At the r²SCAN level, Ba3Sc4O9 (R3) (cell parameters taken from Ba3Y4O9) shows a computed energy band gap of 3.76 eV.
At the GGA-PBEsol level, Co2RuSi2 (I4/mmm) (-1% biaxial strain in the (001) plane) shows an average volume per atom of 11.9 Å3/atom.
At the HSE level, CsRbTl2Hg2S4 (P2) (biaxially strained by +1% in the (001) plane) shows a computed direct gap E_g,dir of 2.255 eV.
At the r2SCAN+SOC level, Al5P3NSb (R3m) shows a density of states N(E) averaged over approximately E_F ± 0.2 eV of 0.090 states/eV per atom.
According to SCAN, chalcopyrite CdGeAs2 (uniaxial strain ∥ [110]: -3%) has an average volume per atom of 24.9 Å3/atom.
According to HSE, Mg6TaNbN6 (Amm2) (remark: doubtful: it includes the strain energy of another functional's geometry) has a ΔE_mix vs. Cmcm Mg3TaN3 and Cmcm Mg3NbN3 of 0.019 meV/atom.
At the GGA-PBEsol level, NbPdGe (P63/mmc) shows a lowest Γ-point phonon frequency excluding acoustic modes (imaginary reported as negative) of -72.70 1/cm.
According to LDA, WTi5 (R32) (on the lattice of WAl5) has a density of states N(E) averaged over approximately E_F ± 0.2 eV of 1.239 states/eV per atom.
At the PET-OMat-S (machine-learned potential) level, CdSn3Te4 (P4/mmm) shows an isotropic shear modulus μ (Hill approximation) of 20.40 GPa, a VRH-averaged elastic modulus E of 52.36 GPa, a second-order elastic constant C11 of 64.44 GPa, a second-order elastic constant C12 of 38.87 GPa, a second-order elastic constant C13 of 16.31 GPa and a second-order elastic constant C33 of 91.15 GPa.
According to SevenNet-0 (machine-learned potential), Ca2Nb2O7 (Cmc21) has a lowest Γ-point phonon frequency excluding acoustic modes (imaginary reported as negative) of 53.61 1/cm.
At the HSE level, Cd2AsP3 (C2) (remark: doubtful: it includes the strain energy of another functional's geometry) shows a ΔE_mix vs. I4122 CdAs2 and I4122 CdP2 of 12.22 meV/atom.
According to r2SCAN+rVV10, SrSiO3 (Pm-3m) (uniaxial strain ∥ [110]: +1.5%) has an average volume per atom of 9.9 Å3/atom. Experiment gives unstrained SrSiO3 (C2/c) a volume of 14.92 Å³/atom (293 K, diffraction).